TiMo [Fd-3m, #227] by EAM (force field) → mean atomic volume 17 Å³ per atom
polonium [P3_221, #154] by SCAN+rVV10 (remark: doubtful: it relaxed to a cell whose proportions differ from the given one's by over 8%) → mean atomic volume 35 Å³ per atom [experiment: Po (Pm-3m): volume 37.43 Å³/atom (283 K, diffraction)]
Ag2CuAl4 [R3m, #160] by EAM (force field) (remark: doubtful: it relaxed to a cell whose proportions differ from the given one's by over 8%) → mean atomic volume 16 Å³ per atom
Y6C2N [C2/m] by r²SCAN → mean atomic volume 22 Å³ per atom
Ba3SrPd2O6 [C2, #5] by MACE-MPA-0 (machine-learned potential) → mean atomic volume 18 Å³ per atom
C6H7N3O3 [P21/c], +0.8% biaxial strain in the (001) plane by r2SCAN+D3(BJ) → mean atomic volume 9 Å³ per atom [experiment: unstrained C6H7N3O3 (P21/c): volume 9.46 Å³/atom (173 K, diffraction)]
L12 Cu3Ag [Pm-3m] by LDA → mean atomic volume 12 Å³ per atom
iodine pentafluoride [Cmc2_1, #36], +3% biaxial strain in the (001) plane by HSE06+D3 → mean atomic volume 18 Å³ per atom [experiment: unstrained IF5 (C2/c): volume 15.91 Å³/atom (diffraction)]
Mn2FeCo [Amm2, #38], +0.5% biaxial strain in the (001) plane by GGA-PBEsol → mean atomic volume 10 Å³ per atom
3R-niobium disulphide, at 1 GPa by rev-vdW-DF2 → mean atomic volume 19 Å³ per atom
K2ScInO4 [P-6m2, #187], +1% biaxial strain in the (0001) plane by HSE06 → mean atomic volume 14 Å³ per atom
V2TiSi2C5 [P3m1, #156], +0.5% biaxial strain in the (0001) plane by r²SCAN → mean atomic volume 11 Å³ per atom